KIBrCl (C2/m, no. 12) by r2SCAN+rVV10 => formation energy -1.1 eV/atom
LaIrB (I41md, no. 109) by PBE => formation energy -0.5 eV/atom
Ti2VB4 (Imm2) by r2SCAN => formation energy -1.0 eV/atom
RbLuO2 (R-3m, no. 166) by r2SCAN+rVV10 => formation energy -3.0 eV/atom
K3PO2S2 (Cmc21, no. 36) by r2SCAN+rVV10 => formation energy -1.8 eV/atom
RaPb2F6 (Immm, no. 71), no spin by HSE06 => formation energy -2.9 eV/atom
CaCdO2 (I41/amd) by HSE06 => formation energy -2.0 eV/atom
C14 YOs2 (P63/mmc, no. 194) by r2SCAN => formation energy -0.3 eV/atom; vs measured: formation enthalpy -74.4 kJ/mol, or -0.257 eV/atom (powder, direct synthesis calorimetry at 1473 K)